Simulation summary

crystal & symmetry & case & theory & remark & result & expt. \\
\hline
diniobium carbide & Pnma, No. 62 & C_i & r2SCAN & - & Eb of one added C atom 0.79 eV; effective volume of one added carbon atom 3.6 Å³; net cell magnetic moment change ΔM for one added C atom 0.00 μ_B & - \\
HfMnGe & P-62m, No. 189 & (11-20)-oriented surface & r2SCAN & - & E_surf 2.08 J/m^2 & - \\
Os3Te8 & R-3, No. 148 & (10-11)-oriented surface, slab: large & r2SCAN & - & OH adsorption energy using the regularized-restored SCAN (r²SCAN) functional 0.21 eV; OOH adsorption energy using the regularized-restored SCAN (r²SCAN) functional 3.31 eV; E_ads(OH) − E_ads(OOH) (r2SCAN) -3.094 eV & - \\
SrBe8Cd7Si16As32 & I-4, No. 82 & (110)-oriented surface & r2SCAN & may be polar & E_surf 0.65 J/m^2 & - \\
Bi4Cu4W7O29(SO3) & P1, No. 1 & - & r2SCAN & - & heat of formation -1.77 eV/atom & - \\
Sr3Rh2Sb3 & Cmcm & (010) surface & r²SCAN+rVV10 & - & vacuum work function 2.41 eV & - \\
In31TcTe16S32 & P1, No. 1 & (10-1)-oriented surface & r²SCAN+rVV10 & may be polar & E_surf 0.52 J/m^2 & - \\
BaPdIn6 & P4/mmm & - & r2SCAN & - & net magnetic moment μ 0.00 μ_B/atom & - \\
TiAs2O7 & C2/c & (011) surface & r2SCAN & - & E_surf 0.88 J/m^2 & - \\
Co5Si2B & I4/mcm & (001) surface & the study of adsorption in HSE06 (starting from r²SCAN's structures) & - & DFT-HSE06 adsorption energy of atomic hydrogen -0.35 eV; ΔE_ads(CO) at the HSE06 level -1.41 eV; HSE06 adsorption energy of H relative to that of CO 1.06 eV & - \\
Sc3Rh5B2 & P4/mbm & - & r2SCAN & - & net magnetic moment μ 0.00 μ_B/atom & - \\
Pd3AuBi6Sb2 & R-3 & - & r²SCAN+rVV10 & - & average volume per atom 25.4 Å³ per atom & - \\
ordered Ga0.75Al0.25P & P-43m, No. 215 & - & HSE06 & - & calculated lowest direct bandgap 2.30 eV & - \\
α-manganese arsenide & P6_3/mmc, No. 194 & - & r2SCAN & - & mass per unit volume 6.21 g/cm³; formation energy with respect to competing phases -66 meV/atom; atomisation energy per atom 3.50 eV/atom; density of states at the Fermi energy 0.40 per eV per atom & density = 6.2 g/cm³ (hexagonal, X-ray diffraction) \\
ScInS2 & P6_3/mmc, No. 194 & (0001)-oriented surface & r2SCAN & - & E_surf 0.07 J/m^2 & - \\
PrIrCl & P-3m1, No. 164 & - & r²SCAN+D4 & - & mass per unit volume 7.66 g/cm³; formation energy with respect to competing phases 46 meV/atom; density of states at the Fermi energy 0.36 per eV per atom & - \\
Cu2GeTe2Se & Imm2, No. 44 & - & r2SCAN & - & mass per unit volume 5.90 g/cm³; formation energy with respect to competing phases 29 meV/atom; atomisation energy per atom 3.28 eV/atom; density of states at the Fermi energy 0.20 per eV per atom & - \\
Fe(C2H2N9)2·4H2O & P2_1/c, No. 14 & - & r²SCAN+rVV10 & - & shear modulus G 16 GPa; tensile modulus 42 GPa & - \\
PmAg3Te3 & R-3, No. 148 & - & r²SCAN+rVV10 & 4f moments left out & net magnetic moment μ 0.00 μ_B/atom & - \\
BaSn3O4 & P-62c & interstitial Cl & r²SCAN, against HSE06's band edges & - & acceptor ionization energy ΔEA from the valence band edge 1.16 eV; distance of the deepest charge transition level from the closer band edge 1.16 eV & - \\
Ba2Fe2Ge2N & C2/m, No. 12 & - & r2SCAN & - & average volume per atom 22.4 Å³ per atom & - \\
Mn4Ir7Ge6 & Im-3m, No. 229 & - & r2SCAN & the magnetic order is undecided & net magnetic moment μ 1.09 μ_B/atom & - \\
Y2Co3Si & R-3m & - & r2SCAN & - & shear modulus G 56 GPa; tensile modulus 144 GPa & - \\
VSCl & Pmmn, No. 59 & - & r²SCAN+D4 & - & barrier height for layer gliding 4.47 meV/Å^2 & - \\
La6Rh3Au & Amm2, No. 38 & - & r2SCAN & - & average volume per atom 26.9 Å³ per atom & - \\
CdZnSeS & R3m, No. 160 & - & r2SCAN & - & mass per unit volume 5.01 g/cm³; formation energy with respect to competing phases 86 meV/atom; atomisation energy per atom 2.79 eV/atom & - \\
Sr3W2O9 & C2/c, No. 15 & B_i & r2SCAN & - & Eb of one added B atom -1.42 eV; effective volume of one added boron atom 13.4 Å³; net cell magnetic moment change ΔM for one added B atom 2.98 μ_B & - \\
Mn3Ni7 & C2/m & (510) surface & r2SCAN & on (510), next to Mn and Ni & r2SCAN dissociative adsorption energy of H2 (adjacent fragments) -1.14 eV & - \\
HgCd2S3 & Cc, No. 9 & Ag_Cd & r²SCAN+rVV10, against HSE06's band edges & - & acceptor ionization energy ΔEA from the valence band edge 0.60 eV; distance of the deepest charge transition level from the closer band edge 0.60 eV; defect-related photoluminescence (PL) peak energy 0.73 eV; classical barrier for nonradiative carrier capture 0.73 eV & - \\
SrPd4Si4 & I4/m & - & r2SCAN & +0.07 eV on another face & H adsorption energy (r2SCAN) -0.58 eV & - \\
Nb36ZnGa17C18 & P-6m2, No. 187 & - & r2SCAN & - & average volume per atom 14.4 Å³ per atom & - \\
thallium gallium diselenide & I4/mcm, No. 140 & - & r2SCAN & - & average volume per atom 26.7 Å³ per atom & volume = 26.01 Å³/atom (diffraction) \\